With DFT-PBEsol, we obtain for RbLiCdO$_2$ (space group #156) a V/N of 15.3 Å3/atom.

Calculations on AgNaSn$_2$I$_6$ (space group #146) with hybrid DFT (HSE06) yield a V/N of 40.5 Å3/atom.

Calculations on Ta$_3$NbC$_2$ (space group #6) with DFT (r2SCAN) yield a V/N of 13.9 Å3/atom.

Calculations on Cs$_3$RbSe$_2$ (space group #115) (P = 0.5 GPa) with DFT (r2SCAN) yield a V/N of 47.0 Å3/atom.

Calculations on NbRu$_2$ (space group #227) with SG4 yield a V/N of 15.1 Å3/atom.

With MACE-MPA-0 (machine-learned potential), we obtain for Sr$_2$IrRhN$_2$ (space group #47) a V/N of 18.6 Å3/atom.

With DFT (r2SCAN), we obtain for zinc-blende AlP (space group F-43m) a V/N of 20.5 Å3/atom.

Calculations on KBaSrO6I (space group R3) with MACE-MPA-0 (machine-learned potential) yield a V/N of 19.0 Å3/atom.

With LAK, we obtain for BaTeSe$_2$ (space group #99) (-2% (001) biaxial strain) a V/N of 32.1 Å3/atom.

Calculations on BaLuO$_6$I (space group #149) (+1% (0001) biaxial strain) with DFT-PBEsol yield a V/N of 16.5 Å3/atom.

With vdW-DF3-opt2, we obtain for ZrPt$_2$Cu (space group #139) a V/N of 15.6 Å3/atom.

Calculations on AlB3P2As2 (space group P3m1) (-1% biaxial strain in the (0001) plane) with HSEsol yield a V/N of 14.1 Å3/atom.

Calculations on Te2SeSO8 (space group Cm) (+2% biaxial strain in the (010) plane) with DFT-PBEsol yield a V/N of 15.8 Å3/atom.

Calculations on Hf$_2$ZrMoC$_4$ (space group #47) with DFT-PBEsol yield a V/N of 11.7 Å3/atom.

Calculations on alpha-V2O5 (space group Pmmn) with PET-MAD-S 1.6+D3(BJ) (machine-learned potential) yield a V/N of 12.5 Å3/atom. When V2O5 (Pmmn) is measured, the volume is 12.91 Å³/atom (diffraction).

With DFT (r2SCAN), we obtain for AgAuSn$_4$Bi$_6$ (space group #1) a V/N of 37.3 Å3/atom.

With DFT-PBEsol, we obtain for Zr$_3$NiIn$_2$ (space group #164) a V/N of 19.8 Å3/atom.

With DFT (r2SCAN), we obtain for GaAlNAs (space group #160) a V/N of 16.3 Å3/atom.

Calculations on InOF (space group #14) with r2SCAN+D4 (remark: doubtful) yield a V/N of 12.5 Å3/atom. In the lab, InOF (Fddd) shows a volume of 12.48 Å³/atom (diffraction).

Calculations on TiRu2 (space group Fd-3m) with AM05 yield a V/N of 14.8 Å3/atom.

Calculations on W2AlSb3 (space group P-4m2) with DFT (r2SCAN) yield a V/N of 19.6 Å3/atom.

Calculations on SrAlInSnO6 (space group R3) (+2% biaxial strain in the (11-20) plane) with DFT-PBEsol yield a V/N of 14.8 Å3/atom.

With PET-OMat-S+D3(BJ) (machine-learned potential), we obtain for SrCa$_2$Cd$_3$Se$_6$ (space group #5) a V/N of 24.9 Å3/atom.

Calculations on Al$_4$NP$_2$As (space group #25) with DFT-PBEsol yield a V/N of 17.8 Å3/atom.